Calculated properties

Q: What does SG4 give for Ag2HgGeSe2Te2 (Fmm2) (+3% [100] uniaxial strain, lateral dimensions fixed)?
A: The energy relative to the unstrained cell is 4.677 meV/atom and the uniaxial stress, positive in tension is 1.774 GPa.

Q: What does MACE-MPA-0 (machine-learned potential) give for paraelectric BaAl2O4?
A: The volume is 15.5 Å³ per atom.
When it is measured, the volume is 14.82 Å³/atom (diffraction).